First-principles data

Within DFT (LDA), Co₂CuFe₂Ga₂Ni (No. 115) is found to have a mean density of states in a window of roughly ±0.4 eV centred on EF of 0.714 states/eV per atom, a spin polarization near the Fermi level of -45.04 % and a maximum site-projected spin moment of 2.674 μB.
ordered Zn₀.₅Cd₀.₅TiO₃ (No. 146) (SL with (m, n) = (1, 1)) was studied in DFT-PBEsol, where its hole conductivity effective mass (directional harmonic mean) equals 1.731 mₑ.
BaGaGePtSn (No. 39) (SL with (m, n) = (1, 1)) was studied in DFT-PBEsol, where its heat of formation equals -0.7 eV/atom.
A15 AuTa₃ (No. 223) was studied in PET-OMAD-S (machine-learned potential), where its volume equals 17 Å3/atom. Experiment gives AuTa3 (Pm-3n) a volume of 17.78 Å³/atom (diffraction).
Within hybrid DFT (HSE06), BCuSSe (No. 24) (SL with (m, n) = (1, 1)) is found to have a crystal density of 4.968 g cm⁻³, a mean distance to the closest neighbouring atom of 2.068 Å, an a-axis length of 5.072 Å, a b lattice parameter of 5.283 Å, a unit-cell parameter c of 9.249 Å and an average distance from Se to its 2 nearest neighbors of 2.076 Å.
A sheet of SrH2S2 (two layers, parallel, H over Sr) was studied in HSE06+D3, where its theoretical minimum vertical band gap equals 4.863 eV and its interlayer binding energy of the bilayer equals 0.131 J m⁻².
Within hybrid DFT (HSE06), Ni₂Si₂Zr (No. 139) is found to have a mean density of states in a window of roughly ±0.4 eV centred on EF of 0.383 states/eV per atom.
Ni₄SnU (No. 216) was studied in DFT (r2SCAN), where its theoretical band-gap energy equals 0.0 eV.
Within DFT (r2SCAN), tantalum disilicide (No. 70) is found to have a compression modulus of 176 GPa. In the lab, TaSi2 (P6422) shows a bulk modulus of 192.5 GPa (295 K, resonant ultrasound spectroscopy).
Within DFT (r2SCAN), BrPbSr (No. 166) (remark: doubtful: it relaxed to a cell whose proportions differ from the given one's by over 8%) is found to have a volume of 36 Å3/atom.
AsAuBa₂ (No. 225) was studied in SevenNet-0 (machine-learned potential), where its volume equals 33 Å3/atom.
Within hybrid DFT (HSE06), ordered SrSbO₂Br₀.₅Cl₀.₅ (No. 6) (SL with (m, n) = (1, 1)) is found to have a conduction-band effective mass of 0.95 mₑ.
Within DFT-PBEsol, AlCu₂FeS₄ (No. 82) is found to have a volume of 18 Å3/atom.
Within PET-OMat-S (machine-learned potential), ordered BaMo₀.₅W₀.₅O₄ (No. 82) (SL with (m, n) = (1, 1)) is found to have a θD from elastic constants of 264.0 K.
Within HLE17, ordered Cu₂GeSe₁.₅S₁.₅ (No. 25) (SL with (m, n) = (1, 1)) is found to have a mean density of states in a window of roughly ±0.4 eV centred on EF of 0.141 states/eV per atom.
AlGa₂Ir₂LaY (No. 8) (SL with (m, n) = (2, 2)) was studied in hybrid DFT (HSE06) (remark: doubtful: it includes the strain energy of another functional's geometry), where its heat of formation equals -0.9 eV/atom.
ordered Ta₀.₅Nb₀.₅N (No. 25) (SL with (m, n) = (1, 1)) was studied in hybrid DFT (HSE06), where its mean density of states in a window of roughly ±0.4 eV centred on EF equals 0.088 states/eV per atom.
SSeV (No. 164) (SL with (m, n) = (2, 2)) was studied in r²SCAN+D3(BJ), where its volume equals 18 Å3/atom.
Heusler Co₂SnTi was studied in DFT (LDA), where its magnetic moment per atom equals 0.4 Bohr magnetons per atom. In experiments on it, the saturation moment per atom is 0.48 μB.
Au₃Ce₂GaLa₂ (No. 25) (SL with (m, n) = (1, 1)) was studied in PET-OMat-S (machine-learned potential), where its volume equals 27 Å3/atom.
Within SevenNet-0 (machine-learned potential), A15 SnV₃ is found to have a heat of formation of -0.1 eV/atom. When SnV3 (Pm-3n) is measured, the formation enthalpy is -66.9 kJ/mol, or -0.173 eV/atom (cubic, 298 K).
Within DFT (r2SCAN), ZrSe (Cmcm) is found to have a mean density of states in a window of roughly ±0.4 eV centred on EF of 0.378 states/eV per atom.
Within rev-vdW-DF2, a freestanding sheet of MgO₆Si₂Sn (2L, parallel, top-layer Sn over bottom-layer Si) is found to have an interlayer binding energy of the bilayer of 0.155 J m⁻².
Within DFT (r2SCAN), ScNiGa (Imma) is found to have a volume of 15 Å3/atom.
Within MACE-MPA-0 (machine-learned potential), B₂Mn₄TaTi (No. 38) (SL with (m, n) = (1, 1)) is found to have a θD from elastic constants of 543.0 K.
3R-NbS2 (R3m) was studied in RPA@r²SCAN, where its heat of formation equals -1.2 eV/atom. As measured, NbS2 (phase not stated) has a formation enthalpy of -356 kJ/mol (298.15 K).
HfI2Cl (Ama2) was studied in r²SCAN+D3(BJ), where its heat of formation equals -1.5 eV/atom.
Ag₂In (No. 63) was studied in hybrid DFT (HSE06), where its heat of formation equals -0.1 eV/atom.
AlCoMnPt (No. 216) was studied in mBEEF (remark: doubtful: it includes the strain energy of another functional's geometry), where its heat of formation equals -0.8 eV/atom.
Rh₂Ti (No. 12) was studied in MACE-MPA-0 (machine-learned potential), where its volume equals 15 Å3/atom.
Within DFT (LDA), HfTiV6 (P4mm) (1 + 1 superlattice) is found to have a mean density of states in a window of roughly ±0.4 eV centred on EF of 1.639 states/eV per atom.
K₂Na₂PoTe (No. 129) (SL with (m, n) = (2, 2)) was studied in PET-MAD-S 1.6 (machine-learned potential), where its C44 equals 9.14 GPa, its Poisson's ratio (Voigt–Reuss–Hill average) equals 0.259, its isotropic aggregate VP equals 2.908 km/s, its transverse wave speed cT in a polycrystalline solid equals 1.659 km/s and its θD from elastic constants equals 166.9 K.